Calculated properties

- RhRu (space group R-3m, No. 166): PBE V/N 13.9 Å3/atom
- ZrBa2Si2O8 (space group P4bm, No. 100), biaxial ε∥ = -3%, (001) plane: PBE (remark: doubtful) orientationally averaged effective hole mass (harmonic average) 3.118 m_e
- rock-salt ScN (space group Fm-3m), -3% biaxial strain in the (001) plane, other dimensions held: PBE DOS within ~0.2 eV of EF 0.031 states/eV per atom, E_strain 35.95 meV per atom, average in-plane stress (tensile positive) -17.93 GPa
- MgZn2S2Se (space group P3m1), +3% biaxial strain in the (0001) plane: HSE06@PBE computed band gap 2.51 eV
- TaTi (space group P-3m1, No. 164): PBEsol DOS within ~0.2 eV of EF 1.431 states/eV per atom, mean Fermi velocity ⟨vF⟩ 2.985 10⁵ m/s
- cubic NaTaO3 (space group Pm-3m): LDA length of lattice vector a 3.925 Å, mass density 6.920 g/cm³, average nearest-neighbor distance 2.125 Å, minimum first-shell distance around Ta 1.962 Å, first-shell Ta bond distance (max.) 1.962 Å; vs experiment: a = 3.888 Å (cubic perovskite type); NaTaO3 (perovskite type, Pnma): density = 7.119 g/cm³ (X-ray cell volume)
- VSi (space group F-43m, No. 216): r²SCAN net magnetization 0.50 Bohr magnetons per atom
- Cu2GeTe3 (space group Imm2), +2% biaxial strain in the (100) plane: PBEsol length of lattice vector a 4.192 Å, unit cell dimension b 12.81 Å, c-axis lattice parameter 5.983 Å, mass density 6.021 g/cm³, average nearest-neighbor distance 2.561 Å, minimum first-shell distance around Ge 2.645 Å; vs experiment: Cu2GeTe3 (Imm2): a = 4.212 Å (X-ray powder diffraction, on the paper's own axes); unstrained Cu2GeTe3 (tetragonal): density = 6.05 g/cm³
- Cs2Ge2Cl3Br3 (space group P-4m2, No. 115): PBEsol V/N 30.6 Å3/atom
- Al2B3N4P (space group Cm, No. 8): rev-vdW-DF2 length of lattice vector a 22.44 Å, unit cell dimension b 2.890 Å, c-axis lattice parameter 3.443 Å, mass density 2.588 g/cm³, average nearest-neighbor distance 1.543 Å, lattice angle β of the conventional cell 94.61 deg
- ScNi (space group Pm-3m, No. 221), biaxial ε∥ = +3%, (001) plane: WC (remark: doubtful: the k-mesh, or the interpolation on it, may be too coarse) DOS within ~0.2 eV of EF 0.703 states/eV per atom
- Sn4Pt (space group Ccce, No. 68), biaxial ε∥ = +1.5%, (001) plane: PBEsol DOS within ~0.2 eV of EF 0.392 states/eV per atom, E_strain 3.709 meV per atom, average in-plane stress (tensile positive) 1.606 GPa
- zincblende niobium nitride (space group F-43m, No. 216): PBE mass density 6.615 g/cm³, average nearest-neighbor distance 2.058 Å, length of lattice vector a 4.753 Å, shortest Nb–X distance (X any atom) 2.058 Å; vs experiment: NbN (δ, cubic, B1 (rock-salt), Fm-3m): density = 8.47 g/cm³ (calculated from X-ray lattice constants)
- D019 Ti3Ga (space group P63/mmc), +1.5% biaxial strain in the (0001) plane: PET-OMat-S (machine-learned potential) (remark: without LO-TO splitting) top zone-centre optical mode 265 cm-1
- WMoTe4 (space group P-6m2), -2.25% biaxial strain in the (0001) plane, other dimensions held: rev-vdW-DF2 (remark: without LO-TO splitting) top zone-centre optical mode 286 cm-1
- cubic STO, uniaxial [111] strain of +1.5%: GW (G0W0 from PBE) computed direct band gap 3.667 eV; vs experiment: unstrained SrTiO3 (cubic perovskite, Pm-3m): smallest direct gap = 3.77 eV (single crystal, 300 K, spectroscopic ellipsometry)